We ran DFT (LDA) on the GaAlWO6 (100) surface (P-421m, no. 113) (9.2 Å film) and found that its ionization energy is 7.86 eV. When the InGaAlAs3 (010) surface (Imm2, no. 44) (10.4 Å film) is calculated with RPBE, the ionization energy is 4.89 eV. We ran DFT-PBEsol on In2Al2As3Sb (Amm2, no. 38) (remark: doubtful: the gap is so narrow that the bands may be inverted) and found that its hole mass (harmonic mean over directions) is 0.071 m_e. When a sheet of 1T-PtSe2 (P-3m1) (1 layer) is calculated with rev-vdW-DF2, the theoretical band gap is 1.36 eV. Measurements on PtSe2 (layered 1T, P-3m1) find a band gap of 0.6 eV (few layers, 2 layers, scanning tunneling spectroscopy). We ran rigid-ion Morse (force field) on the rutile TiO2 (110) surface (P42/mnm, no. 136) (6.4 Å film) and found that its surface energy is 1.54 J/m2. Measurements on TiO2 (rutile, P42/mnm) find a mean surface energy of 2.2 J/m² (calorimetry). When the beta-NaFeO2-type ZnGeN2 (010) surface (9.6 Å film) is calculated with HSE06@PBE, the theoretical smallest direct gap is 3.029 eV. Experiment gives bulk ZnGeN2 (Pna21) a band gap of 3.3 eV (approximate value). We ran DFT (r2SCAN) on the (010) surface of YCoC2 (Amm2) (6.8 Å film) (remark: doubtful: it includes the strain energy of another functional's geometry) and found that its surface energy is 2.52 J/m2. When P on the O site (next to 1 Mg and 3 Mo) in majindeite (Mg2Mo3O8) (1 in 16) is calculated with RPBE (remark: doubtful: it includes the strain energy of another functional's geometry), the substitution energy is 4.43 eV. When a neutral Se vacancy (next to 3 W) in HfWS2Se2 (P3m1, no. 156) (24-atom cell, from the pure elements) is calculated with rVV10, the defect formation energy is 3.47 eV. We ran DFT (r2SCAN) on the CoPd (100) surface (Pmmn, no. 59) (5.3 Å film) and found that its density of states within about 0.2 eV of the Fermi level is 0.760 states/eV per atom, its spin polarisation near the Fermi level is -59.51 % and its largest spin moment on one atom is 2.239 μB. We ran DFT-PBEsol on a neutral F vacancy in CoTiF6 (Fm-3m, no. 225) (32-atom cell) (remark: not the ground state) and found that its density of states within about 0.4 eV of the Fermi level is 0.447 states/eV per atom, its spin polarisation near the Fermi level is -99.76 %, its net spin moment of the cell is 11 μB and its largest spin moment on one atom is 2.504 μB. We ran DFT-PBEsol on Ga on the Zn site in PdZnAl4 (R-3m, no. 166) (1 in 4) and found that its density of states within about 0.4 eV of the Fermi level is 0.307 states/eV per atom.